First-principles data

ordered Ba₀.₅Ca₀.₅ZrO₃ (space group P4/mmm, tetragonal), at 6 gigapascals / PET-OMat-S (machine-learned potential) / volume per atom 14.1 Å3/atom
Ga₃Al₂N₂As₃ (space group R3m, rhombohedral), -0.75% [0001] uniaxial strain / PBE / volume per atom 18.3 Å3/atom
ZrMoO₅ (space group Pm, monoclinic), -1% biaxial strain parallel to (010) / revPBE / volume per atom 14.0 Å3/atom
Mg₃Sb₂ (space group Pn-3m, cubic) / LDA / volume per atom 28.2 Å3/atom [experiment: Mg3Sb2 (P-3m1): volume = 26.18 Å³/atom (diffraction)]
delafossite AgInO₂ / PBE+D4 / volume per atom 15.1 Å3/atom [experiment: volume = 14.63 Å³/atom (diffraction)]
Ba₂MgCl₄I₂ (space group I4/mmm, tetragonal), at 1 gigapascals / PBEsol / volume per atom 34.7 Å3/atom
ordered Sn₀.₅Ge₀.₅Sc₂Te₄ (space group C222, orthorhombic), +2% biaxial strain parallel to (001) / PET-OMAD-S (machine-learned potential) / volume per atom 29.6 Å3/atom
HfTi3O8 (space group Cm), -1.5% biaxial strain in the (001) plane / PBE / volume per atom 12.7 Å3/atom
CsNbWO₆ (space group Imma, orthorhombic), +3% biaxial strain parallel to (100) / PBEsol / volume per atom 16.4 Å3/atom
WHfV2O8 (space group Cmmm), no spin / LDA / volume per atom 10.5 Å3/atom
Cr₃Ru₃AsP₂ (space group Amm2, orthorhombic) / PBE / volume per atom 13.8 Å3/atom
Pb₂ZrRuO₆ (space group P4mm, tetragonal) / RPBE / volume per atom 14.0 Å3/atom